Formula	Space group	Case	Theory	Result	expt.
gallium aluminum phosphide GaAl₅P₆	R3	Pb_Al (site 2 of 3), 1 out of 20	HSE	calculated largest gap near EF 1.254 eV; calculated highest occupied to lowest unoccupied eigenvalue gap 0.297 eV; total magnetization of the cell 1 μ_B; maximum atom-resolved spin moment 0.110 μ_B	-
copper tin gallium oxide CuSn₂GaO₄	C2/m	S_O (next to 1 Ga and 3 Sn), 1 out of 16	LDA	calculated largest gap near EF 1.237 eV; calculated highest occupied to lowest unoccupied eigenvalue gap 1.237 eV	-
Sr₂VPO₇	Cm	-	DD-r2SCANH	calculated largest gap near EF 6.921 eV; calculated highest occupied to lowest unoccupied eigenvalue gap 6.921 eV	-
Zn₂GeTe₄	I4̄2m	Va_Ge⁰, simulation box of 35 atoms	HSE	calculated largest gap near EF 1.524 eV; calculated highest occupied to lowest unoccupied eigenvalue gap 1.524 eV	-
indium(III) arsenate	Cmcm	Pb_In, 1 out of 8	MS-PBEl	calculated largest gap near EF 1.181 eV; calculated highest occupied to lowest unoccupied eigenvalue gap 0.000 eV	-
strontium tellurite	P2₁/c	-	CAM-B3LYP	calculated largest gap near EF 8.206 eV; calculated highest occupied to lowest unoccupied eigenvalue gap 8.206 eV	-
RbMgCl3	Pm-3m	-	DD-RSH-CAM	calculated largest gap near EF 7.776 eV; calculated highest occupied to lowest unoccupied eigenvalue gap 7.776 eV	-
LiGeSe₂	P1̄	S_Se (site 3 of 6), 1 out of 24	HSE	calculated largest gap near EF 2.115 eV; calculated highest occupied to lowest unoccupied eigenvalue gap 2.115 eV	undoped LiGeSe2 (P-1): band gap = 2.08 eV (UV-visible-NIR diffuse reflectance)